Q: What does DFT-r2SCAN give for LiZnPO4 in I-4?
A: The unit cell dimension a is 4.719 Å, the unit cell dimension c is 7.411 Å, the crystallographic density D_x is 3.366 g/cc, the mean nearest-neighbour (NN) spacing is 1.666 Å, the shortest Li–X distance (X in the first shell) is 1.986 Å and the longest Li–X distance (X = first-shell neighbor) is 1.986 Å.

Q: What does DFT-r2SCAN give for B19 MoRh in Pmma?
A: The unit cell dimension a is 4.410 Å, the unit-cell parameter b is 2.738 Å, the unit cell dimension c is 4.813 Å, the crystallographic density D_x is 11.36 g/cc, the mean nearest-neighbour (NN) spacing is 2.702 Å and the min. NN distance for Rh is 2.702 Å.

Task: estimate the DFT-r2SCAN result for Cs4KCuO2Se in P4/mmm.
Answer: unit cell dimension a 5.945 Å, unit cell dimension c 8.764 Å, crystallographic density D_x 3.995 g/cc and mean nearest-neighbour (NN) spacing 2.629 Å

In experiments on unstrained Ti2Rh (MoSi2 type, I4/mmm), a = 3.078, c = 9.882 Å. In experiments on unstrained Ti2Rh (phase not stated), the density is 6.76 g/cm³.
Q: What does DFT-r2SCAN give for Ti2Rh in I4/mmm (-1% uniaxial strain along [001])?
A: The unit cell dimension a is 3.058 Å, the unit cell dimension c is 9.709 Å, the crystallographic density D_x is 7.264 g/cc, the mean nearest-neighbour (NN) spacing is 2.673 Å, the shortest Ti–X distance (X in the first shell) is 2.673 Å and the longest Ti–X distance (X = first-shell neighbor) is 3.284 Å.

Task: estimate the DFT-r2SCAN result for rhombohedral MnAgF6 in R-3.
Answer: unit cell dimension a 5.036 Å, unit cell dimension c 13.91 Å, crystallographic density D_x 4.512 g/cc and mean nearest-neighbour (NN) spacing 1.860 Å

Task: estimate the DFT-r2SCAN result for cubic ScZrRh2 in Fm-3m.
Answer: unit cell dimension a 6.500 Å, crystallographic density D_x 8.273 g/cc and mean nearest-neighbour (NN) spacing 2.814 Å

Q: What does DFT-r2SCAN give for Ba2Tl2O5 in Ima2 (-2.4% biaxial strain in the (001) plane)?
A: The unit cell dimension a is 16.79 Å, the unit-cell parameter b is 6.133 Å, the unit cell dimension c is 6.231 Å, the crystallographic density D_x is 7.903 g/cc, the mean nearest-neighbour (NN) spacing is 2.256 Å and the shortest Ba–X distance (X in the first shell) is 2.627 Å.

Q: What does DFT-HSE06 give for CdZn2STe2 in I-4m2 (-3% uniaxial strain along [001])?
A: The unit cell dimension a is 4.319 Å, the unit cell dimension c is 17.63 Å, the crystallographic density D_x is 5.356 g/cc, the mean nearest-neighbour (NN) spacing is 2.564 Å, the shortest Cd–X distance (X in the first shell) is 2.783 Å and the longest Cd–X distance (X = first-shell neighbor) is 2.783 Å.

Q: What does r2SCAN+rVV10 give for triclinic AgTlSnCl5F in P1?
A: The unit cell dimension a is 6.273 Å, the unit-cell parameter b is 6.348 Å, the unit cell dimension c is 6.489 Å, the crystallographic density D_x is 4.494 g/cc, the mean nearest-neighbour (NN) spacing is 2.378 Å and the shortest Tl–X distance (X in the first shell) is 2.615 Å.

Q: What does DFT-r2SCAN give for Pb2MgSnSe4 in P2/m?
A: The unit cell dimension a is 7.307 Å, the unit-cell parameter b is 4.216 Å, the unit cell dimension c is 7.357 Å, the crystallographic density D_x is 6.775 g/cc, the mean nearest-neighbour (NN) spacing is 2.919 Å and the ∠(a, c) of the conventional cell is 109.2 degrees.

Q: What does DFT-PBEsol give for rhombohedral RhPt in R-3m?
A: The unit cell dimension a is 2.722 Å, the unit cell dimension c is 26.73 Å, the crystallographic density D_x is 17.31 g/cc and the mean nearest-neighbour (NN) spacing is 2.673 Å.

Q: What does DFT-r2SCAN give for orthorhombic GaAl2N3 in Immm (-0.8% uniaxial deformation along [010])?
A: The unit cell dimension a is 2.907 Å, the unit-cell parameter b is 4.069 Å, the unit cell dimension c is 8.727 Å, the crystallographic density D_x is 5.331 g/cc, the mean nearest-neighbour (NN) spacing is 2.022 Å and the shortest Al–X distance (X in the first shell) is 2.016 Å.

Experiment gives VTe2 (P-3m1) a = 3.689, c = 6.405 Å (CdI2 type).
Task: estimate the rVV10 result for VTe2 in P-3m1.
Answer: unit cell dimension a 3.753 Å, unit cell dimension c 6.541 Å, crystallographic density D_x 6.373 g/cc, mean nearest-neighbour (NN) spacing 2.742 Å, shortest Te–X distance (X in the first shell) 2.742 Å and longest Te–X distance (X = first-shell neighbor) 2.742 Å

Q: What does DFT-r2SCAN give for rhombohedral LiGeP in R3m?
A: The unit cell dimension a is 3.575 Å, the unit cell dimension c is 15.25 Å, the crystallographic density D_x is 3.263 g/cc and the mean nearest-neighbour (NN) spacing is 2.498 Å.

Measurements on Sc3AlC (Pm-3m) find a = 4.48 Å (perovskite).
Task: estimate the DFT-r2SCAN result for antiperovskite Sc3AlC in Pm-3m.
Answer: unit cell dimension a 4.510 Å, crystallographic density D_x 3.148 g/cc, mean nearest-neighbour (NN) spacing 2.442 Å and mean separation ⟨d⟩ between aluminum and its 12 closest neighbors 3.189 Å

In experiments on unstrained Sr2VO4 (I4/mmm), a = 3.837, c = 12.569 Å (single crystal, single-crystal diffraction).
Task: estimate the DFT-r2SCAN result for K2NiF4-type Sr2VO4 (+2% equibiaxial strain in (001)).
Answer: unit cell dimension a 3.869 Å, unit cell dimension c 12.49 Å, crystallographic density D_x 5.154 g/cc, mean nearest-neighbour (NN) spacing 2.098 Å, shortest Sr–X distance (X in the first shell) 2.477 Å and longest Sr–X distance (X = first-shell neighbor) 2.740 Å